When the (010) BeZn₃SeTe₃ surface in Cm, no. 8 (6.2 Å film) is calculated with PBEsol+D3(BJ), the E_vac − E_VBM is 5.54 eV.
When the (010) Cu₂HfS₃ surface in P2₁/m, no. 11 (3.6 Å film) is calculated with HSE06 hybrid DFT, the E_vac − E_VBM is 6.09 eV.
When the (10-10) surface of PbSnSSe in R-3m (3.6 Å film) is calculated with DFT (PBEsol), the E_vac − E_VBM is 4.59 eV.
When the (110) MgCuP surface in F4̄3m, no. 216 (10.2 Å film) is calculated with TASK, the E_vac − E_VBM is 3.52 eV.
When the (010) InGa₂AsSb₂ surface in Cm, no. 8 (4.3 Å film) is calculated with HSEsol, the E_vac − E_VBM is 5.36 eV.
We ran HSE06 hybrid DFT on the (010) HfO₂ surface in Pmn2₁, no. 31 (10.2 Å film) and found that its E_vac − E_VBM is 8.95 eV.
When the (010) surface of MgZn3SeTe3 in Cm (6.4 Å film) is calculated with HSE06 hybrid DFT, the E_vac − E_VBM is 6.07 eV.
When a sheet of SnCl2 in C2/m (2 layers) is calculated with TASK (remark: doubtful: the cells may differ in a second way, such as a distortion that only some of them made, so their differences needn't come from the stated change), the E_vac − E_VBM is 6.57 eV. Experimentally, SnCl2 (Pnma) has an ionisation energy of 6.6 eV (film, UPS).